Comparing methods with experiment: band gap

### TiO2-OI (Pbca)
| source | value | notes |
|---|---|---|
| HSE06+D3 | 3.72 eV | calculated |
| DFT-HSE06 | 3.62 eV | calculated |
| DFT-r2SCAN | 2.48 eV | calculated |
| r2SCANh | 3.37 eV | calculated |
| r2SCAN+U | 2.77 eV | calculated |
| expt. | 3.1 eV | brookite |
| expt. | 3.2 eV | brookite, direct |

### La2MoO6 (I41/acd)
| source | value | notes |
|---|---|---|
| GW (G0W0@r2SCAN) | 4.77 eV | calculated |
| r2SCAN+rVV10 | 2.96 eV | calculated |
| DFT-HSE06 | 4.00 eV | calculated |
| DD-r2SCANH with spin-orbit coupling | 4.84 eV | calculated |
| r2SCAN+U | 3.08 eV | calculated |
| DFT-r2SCAN | 3.05 eV | calculated |
| r2SCANh | 3.90 eV | calculated |
| expt. | 3.65 eV | optical gap, at an unstated temperature, by reflection spectroscopy, on a powder |

### rock-salt BaS
| source | value | notes |
|---|---|---|
| DFT-r2SCAN | 2.58 eV | calculated |
| PBE0 | 3.86 eV | calculated |
| DFT-PBE | 2.19 eV | calculated |
| G0W0@r2SCAN, plus r2SCAN's shift by spin-orbit coupling, on the r2SCAN+rVV10 structure | 3.83 eV | calculated |
| GW (G0W0@HSE06) | 3.89 eV | calculated |
| DFT-HSE06 | 3.12 eV | calculated |
| GW (G0W0@LDA) | 3.58 eV | calculated |
| DFT (LDA) | 1.91 eV | calculated |
| expt. | 3.8 eV | rock salt, indirect |
| expt. | 4.0 eV | - |
| expt. | 3.78 eV | - |

### RhGe (Pnma)
| source | value | notes |
|---|---|---|
| optB86b-vdW | 0.00 eV | calculated |
| DFT-r2SCAN | 0.00 eV | calculated |
| DFT-HSE06 | 0.00 eV | calculated |
| vdW-DF-cx | 0.00 eV | calculated |
| PBEsol+DMFT | 0.00 eV | calculated |
| DFT (LDA) | 0.00 eV | calculated |
| DFT-PBE | 0.00 eV | calculated |
| DFT-PBEsol | 0.00 eV | calculated |
| expt. | 0 eV | a metal, no gap |